Computed values

formula  symmetry  system  theory  calculated band-gap energy [eV]  expt.
Y3Sc4InN8  No. 47  -  PBEsol  0.18  -
SrSb2O6 (strontium metaantimonate)  No. 162  fixed CaSb2O6 cell  HSE06@PBE  4.90  unstrained SrSb2O6 (P-31m): band gap = 5.0 eV (powder, optical)
MgZnSSe  No. 160  -  PBE  1.84  -
LaPbAlTiO6  No. 216  -  PBEsol  2.52  -
ordered MoSe1.25S0.75  No. 8  under uniaxial strain of -0.5% in the [010] direction  HSE06@PBE  1.33  -
ordered Sn0.25Si0.75C  No. 156  (0001) in-plane biaxial strain of +1.5%  HSE06@PBE  2.12  -
YBiH2O4  No. 6  -  GW (G0W0@PBE)  3.82  -
AlNbO4  Cmmm  -  HSE06@PBE  3.45  -